We ran r2SCAN on Be3Hg3SeTe5 [P3m1] and found that its atomic volume is 27.8 A^3/atom.
We ran r2SCAN on Cd4Pd2GaAl [P-6m2, #187] (biaxially strained by +2.4% in the (0001) plane) and found that its strain perpendicular to the (0001) plane is -1.656 %.
When Ra2LaOsO6 [Fm-3m, #225] (biaxially strained by +2% in the (001) plane) is calculated with r2SCAN, the largest local magnetic moment (spin contribution) is 2.151 μ_B, the median ħω of optical transitions is 7.338 eV, the energy relative to the unstrained structure is 10.66 meV atom⁻¹ and the ⟨σ_∥⟩ (tension positive) is 5.239 GPa.
We ran PET-OMat-S+D3(BJ) (machine-learned potential) on GeSe2 [Fdd2, #43] (biaxially strained by -1.2% in the (100) plane) and found that its energy relative to the unstrained structure is 1.100 meV atom⁻¹ and its ⟨σ_∥⟩ (tension positive) is -0.522 GPa.
When 1T-PtS2 [P-3m1] (+6.75% shear strain between [11-20] and [0001]) is calculated with optB86b-vdW, the conduction-band effective mass is 0.28 m_0.
We ran rVV10 on CsCoS2 [R3m, #160] (lattice parameters set to CsIrS2 values) and found that its hole effective mass m_h* harmonically averaged over directions is 2.345 m_0.
When PbHg4SeTe4 [Imm2, #44] is calculated with optB88-vdW, the hole effective mass m_h* harmonically averaged over directions is 2.079 m_0.
When In2Zn2O5 [P-3m1, #164] (lattice parameters set to Sc2Zn2O5 values) is calculated with AM05, the hole effective mass m_h* harmonically averaged over directions is 1.574 m_0.
When Li2BaNb2O7 [I4/mmm, #139] (lattice parameters set to Li2SrNb2O7 values) is calculated with PBEsol, the hole effective mass m_h* harmonically averaged over directions is 1.446 m_0.
We ran HSE06 on FeIn5 [I4/mcm, #140] and found that its atomic volume is 24.1 A^3/atom.
When Fe2Sb3 [R-3c, #167] (biaxially strained by -1.5% in the (0001) plane) is calculated with rVV10 (remark: doubtful), the orbital magnetic moment of the most magnetic element is 0.046 μ_B, the energy relative to the unstrained structure is 3.702 meV atom⁻¹ and the ⟨σ_∥⟩ (tension positive) is -1.976 GPa.
We ran MACE-MPA-0 (machine-learned potential) on CsTiI3 [P63/mmc] (-1% biaxial strain in the (10-10) plane) and found that its atomic volume is 40.9 A^3/atom.
When Cd2SeTe [Pmn21] is calculated with PBEsol, the Debye temperature from elastic wave velocities is 169.5 K.
We ran r2SCAN on Pb4GeSi7 [P3m1, #156] and found that its computed band gap E_g is 0.00 eV.
We ran PET-OMat-S (machine-learned potential) on Fe3Co5Pd2 [P3m1, #156] and found that its bulk modulus K is 71 GPa.
We ran MACE-MPA-0 (machine-learned potential) on In6GaP2Sb5 [R3m, #160] and found that its Voigt–Reuss–Hill shear modulus is 18.64 GPa, its Hill-averaged Young's modulus is 49.15 GPa, its elastic stiffness constant C11 is 74.78 GPa, its elastic stiffness constant C12 is 32.01 GPa, its elastic stiffness constant C13 is 26.75 GPa and its elastic stiffness constant C33 is 84.94 GPa.
We ran GW (G0W0 from PBEsol) on MgAg2F8 [I422, #97] and found that its energy at which optical absorption first reaches 10 per micrometre is 4.410 eV, its optical reflectivity at a wavelength of 589 nm is 7.701 %, its n at 589 nm is 1.768, its optical extinction coefficient at a wavelength of 589 nm is 0.000, its n at 193 nm is 2.145 and its optical extinction coefficient at a wavelength of 193 nm is 0.644.
When NpIr2Ge2 [I4/mmm, #139] is calculated with LDA, the density of states within about 0.2 eV of the Fermi energy is 2.139 states/eV per atom, the degree of spin polarisation around E_F is 81.38 % and the largest local magnetic moment (spin contribution) is 3.517 μ_B.
When Cr2PdTe6 [P-31m, #162] (+1% axial strain in the [11-20] direction) is calculated with optB88-vdW, the density of states within about 0.2 eV of the Fermi energy is 0.438 states/eV per atom, the degree of spin polarisation around E_F is 33.42 % and the largest local magnetic moment (spin contribution) is 2.739 μ_B.
Experiment gives CuCoO2 (R-3m) a volume of 10.05 Å³/atom (diffraction). We ran SevenNet-0 (machine-learned potential) on delafossite CuCoO2 and found that its atomic volume is 11.2 A^3/atom.
We ran rSCAN on Pt5Ag [P4/mmm, #123] (+1.6% (100) biaxial strain, out-of-plane dimension fixed) and found that its density of states within about 0.2 eV of the Fermi energy is 1.389 states/eV per atom.
We ran LDA on SrB2PtO6 [R-3, #148] (remark: doubtful: it includes the strain energy of another functional's geometry) and found that its E_form is -2.36 eV per atom.
When CdZnTe2 [Amm2, #38] is calculated with r2SCAN, the a is 5.638 Å, the cell length b is 5.731 Å, the lattice parameter c is 6.918 Å, the theoretical density is 6.434 g cm⁻³ and the mean NN distance is 2.741 Å.
When Ir3Pt2Al5 [P4/mmm, #123] (biaxially strained by -1% in the (001) plane) is calculated with r2SCAN, the strain perpendicular to the (001) plane is 1.401 %.